Crystal; Space group; System; Functional; Remark; Cell volume per atom [Å^3/atom]; experiment
Sr2Ni5Cd5; P-6m2; -; SevenNet-l3i5 (machine-learned potential); -; 20.0; -
ZrTaAlC; P-3m1; -; PET-OMat-S (machine-learned potential); -; 15.9; -
ordered Mg0.25Zn0.75S; Pm; [010] axis strained uniaxially by +2.4%; PBEsol; -; 20.2; -
Hf3SnO8; P-43m; -; BLYP; -; 11.7; -
Sc4YN5; Immm; -; SevenNet-0 (machine-learned potential); -; 12.2; -
ordered Hg0.875Zn0.125Se0.375Te0.625; R3m; (0001)-plane biaxial strain: +2.25%; r2SCAN; -; 33.3; -
TaNbP2; Pmm2; -2% biaxial strain in the (001) plane; PET-OMAD-S (machine-learned potential); -; 15.2; -
Tb2Ni3Si5; Ibam; -; PBE; -; 15.1; -
Ba2Zr2Ti3O12; R-3; +4.5% uniaxial strain along [11-20]; rigid-ion Morse (force field); -; 13.5; -
CdAlS2Cl; P2/m; -; LDA; -; 21.6; -
clinoenstatite-type magnesium metagermanate; -; [001] axis strained uniaxially by +3%; rigid-ion Morse (force field); -; 12.4; unstrained MgGeO3 (C2/c): volume 10.88 Å³/atom (293 K, diffraction)
Ni4GeSi3; Pm; -; PBE; -; 12.6; -
cubic potassium niobate; -; (001)-plane biaxial strain: +2.25%; PBEsol; -; 13.1; unstrained KNbO3 (P4mm): volume 12.98 Å³/atom (diffraction)
NbSnO4; Cmmm; at 6 gigapascals; SevenNet-0 (machine-learned potential); -; 12.1; -
EuPb3; Pm-3m; -; PBEsol; not the ground state; 28.5; volume 29.74 Å³/atom (diffraction)
Nb5Mo3; R32; -; PBEsol; -; 17.0; -
Ge3Si5C5Sn3; P3m1; -1% uniaxial strain along [1-100]; rev-vdW-DF2; -; 16.3; -
bismuth scandate (BiScO3); R-3c; -; MACE-MPA-0 (machine-learned potential); -; 13.5; BiScO3 (C2): volume 13.73 Å³/atom (diffraction)
In2AlAs3; I-4m2; -; PBE; -; 27.4; -
tetragonal PTO; -; -; r2SCAN; -; 13.2; volume 12.68 Å³/atom (298 K, diffraction)
Ir2CoNi5Si8; Pm; at 3 gigapascals; PET-OMAD-S (machine-learned potential); -; 12.2; -
ScGe2SbTe5; P3m1; (0001)-plane biaxial strain: -1%; LDA; -; 27.3; -
TaVO5; P2_1/m; (100)-plane biaxial strain: -1%; PBE; -; 13.1; unstrained TaVO5 (Pnma): volume 16.19 Å³/atom (diffraction)
InBSb2; P-4m2; +1% biaxial strain in the (100) plane; PBEsol; -; 25.6; -